According to r2SCAN, B19 MoIr (Pmma) (+1% uniaxial deformation along [010]) has a V/N of 15 Å³ per atom. As measured, unstrained MoIr (Pmma) has a volume of 14.64 Å³/atom (diffraction).
According to optB88-vdW, 3R-WS2 (R3m) (+1.6% uniaxial strain along [11-20], other dimensions held) has a theoretical electronic band gap of 1.0 eV. In experiments on unstrained WS2 (3R, R3m), the optical gap is 2.07 eV.
According to r2SCAN, Ca2H3NO6 (P-62m) has a density of 2.774 g/cm³, a mean NN distance of 1.312 angstrom, a lattice parameter along the a axis of 6.324 angstrom, a unit cell dimension c of 3.338 angstrom and an average Ca-site bond length (15 nearest neighbors) of 2.628 angstrom.
According to rVV10, VFeP2S6 (C2) has a lattice parameter along the a axis of 5.847 angstrom, a lattice parameter b of 10.47 angstrom, a unit cell dimension c of 6.645 angstrom, a density of 3.077 g/cm³, a mean NN distance of 2.141 angstrom and a β angle of the conventional unit cell of 106.6 °.
According to MACE-MPA-0 (machine-learned potential), FeRu3Zn2Si2 (I4mm) has an arithmetic mean of the Voigt and Reuss shear moduli of 79.10 GPa, a Hill Young's modulus E_H of 206.3 GPa, a single-crystal elastic constant C11 of 288.5 GPa, a single-crystal elastic constant C12 of 111.8 GPa, a single-crystal elastic constant C13 of 134.8 GPa and a single-crystal elastic constant C33 of 243.3 GPa.
According to mBJ, Ge3Si3N8 (Pm) (-3% biaxial strain in the (001) plane) (remark: doubtful) has a harmonic mean of the directional hole effective masses of 4.553 m_e.
At the MS2 level, Hf2Ti2CN (Pm) shows a theoretical electronic band gap of 0.0 eV.
According to PBE0, anatase HfO2 has a theoretical electronic band gap of 6.9 eV. In the lab, HfO2 (phase not stated) shows a band gap of 5.8 eV (approximate value).